PBEsol run on AlAs2Ga2P in #8, ε_biax = +2% in the (001) plane finished: lattice parameter a = 13.38 Å, length of lattice vector b = 4.035 Å, unit-cell edge length c = 5.517 Å, calculated density = 4.288 g/cm^3, mean NN distance = 2.409 Å, shortest Ga–neighbor distance in the first coordination shell = 2.367 Å
PBEsol run on ordered Sn0.5Ge0.5Se in #166, ε_biax = -0.5% in the (0001) plane finished: lattice parameter a = 4.037 Å, unit-cell edge length c = 20.08 Å, calculated density = 6.138 g/cm^3, mean NN distance = 2.835 Å, shortest Sn–neighbor distance in the first coordination shell = 2.944 Å, maximum distance from Sn to its first-shell neighbors = 2.944 Å
r2SCAN run on Ag3BO3 in R32, -1.2% uniaxial strain along [0001] finished: lattice parameter a = 10.11 Å, unit-cell edge length c = 3.146 Å, calculated density = 6.841 g/cm^3, mean NN distance = 1.719 Å, shortest B–neighbor distance in the first coordination shell = 1.375 Å, maximum distance from B to its first-shell neighbors = 1.375 Å [observed: unstrained Ag3BO3 (R32): a = 9.873, c = 3.381 Å (diffraction)]
PBEsol run on InS6Sr2V in #25, external pressure of 4 GPa finished: lattice parameter a = 4.372 Å, length of lattice vector b = 8.041 Å, unit-cell edge length c = 6.301 Å, calculated density = 3.999 g/cm^3, mean NN distance = 2.414 Å, shortest V–neighbor distance in the first coordination shell = 2.125 Å
PBE+D3(BJ) run on IPW in #187, external pressure of 1 GPa finished: lattice parameter a = 3.318 Å, unit-cell edge length c = 12.15 Å, calculated density = 9.800 g/cm^3, mean NN distance = 2.612 Å, average of the 3 shortest interatomic distances from the I site = 2.790 Å
PBEsol run on Ag5NiSn2 in Pm, +1.2% biaxial strain in the (100) plane finished: lattice parameter a = 5.751 Å, length of lattice vector b = 4.697 Å, unit-cell edge length c = 10.26 Å, calculated density = 10.01 g/cm^3, mean NN distance = 2.797 Å, shortest Ni–neighbor distance in the first coordination shell = 2.694 Å
PBEsol run on AlN5Sc3Y in #8, ε_biax = -1% in the (010) plane finished: lattice parameter a = 9.853 Å, length of lattice vector b = 4.557 Å, unit-cell edge length c = 6.962 Å, calculated density = 4.764 g/cm^3, mean NN distance = 2.136 Å, shortest N–neighbor distance in the first coordination shell = 2.030 Å
PBE+D3(BJ) run on ordered W0.5Mo0.5S2 in #160, ε_biax = +1% in the (0001) plane finished: lattice parameter a = 3.185 Å, unit-cell edge length c = 35.89 Å, calculated density = 6.445 g/cm^3, mean NN distance = 2.410 Å, shortest S–neighbor distance in the first coordination shell = 2.406 Å, maximum distance from S to its first-shell neighbors = 2.414 Å
PBEsol run on GeMg2O6Si in #146, ε_biax = +1% in the (0001) plane finished: lattice parameter a = 4.910 Å, unit-cell edge length c = 13.59 Å, calculated density = 4.307 g/cm^3, mean NN distance = 1.863 Å, shortest Si–neighbor distance in the first coordination shell = 1.785 Å, maximum distance from Si to its first-shell neighbors = 1.852 Å
PBE+D3(BJ) run on Al2O6SnZn in #164, ε_biax = -1% in the (0001) plane finished: lattice parameter a = 3.082 Å, unit-cell edge length c = 13.71 Å, calculated density = 4.918 g/cm^3, mean NN distance = 1.891 Å, shortest Zn–neighbor distance in the first coordination shell = 2.112 Å, maximum distance from Zn to its first-shell neighbors = 2.112 Å
PBE run on hexagonal GeMnNi, +3% axial strain in the [1-100] direction finished: lattice parameter a = 4.165 Å, unit-cell edge length c = 5.238 Å, calculated density = 8.036 g/cm^3, mean NN distance = 2.451 Å, shortest Ge–neighbor distance in the first coordination shell = 2.367 Å, maximum distance from Ge to its first-shell neighbors = 2.778 Å [observed: unstrained GeMnNi (GeMnNi type, hexagonal, P63/mmc): a = 4.066, c = 5.391 Å]
PBE run on GeLi2O6W in #148 finished: lattice parameter a = 5.069 Å, unit-cell edge length c = 13.23 Å, calculated density = 6.199 g/cm^3, mean NN distance = 1.927 Å, shortest O–neighbor distance in the first coordination shell = 1.912 Å, maximum distance from O to its first-shell neighbors = 1.977 Å
PBE run on double perovskite La2LiO6Ru, ε_biax = +0.75% in the (100) plane (remark: not the ground state) finished: lattice parameter a = 5.552 Å, length of lattice vector b = 5.820 Å, unit-cell edge length c = 9.687 Å, calculated density = 6.278 g/cm^3, mean NN distance = 2.076 Å, shortest Ru–neighbor distance in the first coordination shell = 1.972 Å [observed: La2LiO6Ru (P21/c): a = 5.553, b = 5.601 Å (295 K, powder X-ray diffraction, on the paper's own axes)]
r2SCAN+D3(BJ) run on β-indium(II) selenide finished: lattice parameter a = 4.021 Å, unit-cell edge length c = 16.95 Å, calculated density = 5.422 g/cm^3, mean NN distance = 2.644 Å [observed: a = 4, c = 16.62 Å (powder, X-ray diffraction), density 5.55 g/cm³ (hexagonal)]
PBE run on CoNiRuSi6 in #44, ε_biax = +1% in the (001) plane finished: lattice parameter a = 3.850 Å, length of lattice vector b = 5.651 Å, unit-cell edge length c = 11.46 Å, calculated density = 5.159 g/cm^3, mean NN distance = 2.345 Å, shortest Si–neighbor distance in the first coordination shell = 2.322 Å
PBE run on rutile vanadium(IV) oxide in #136 finished: lattice parameter a = 4.588 Å, unit-cell edge length c = 2.843 Å, calculated density = 4.602 g/cm^3, mean NN distance = 1.925 Å [observed: a = 4.53, c = 2.869 Å (VO2 (R), rutile, polycrystal), density 4.65 g/cm³ (tetragonal, theoretical density)]